jeppeite (K2Ti6O13) in C2/m was studied in PBE0, where its lattice constant a equals 15.646 Å, its lattice constant b equals 3.776 Å, its lattice constant c equals 9.110 Å and its cell angle β equals 100.09 degrees.
cubic Laves phase LaRu2 was studied in LDA, where its lattice constant a equals 7.543 Å. Experiment gives LaRu2 (Fd-3m) a = 7.763 Å (diffraction).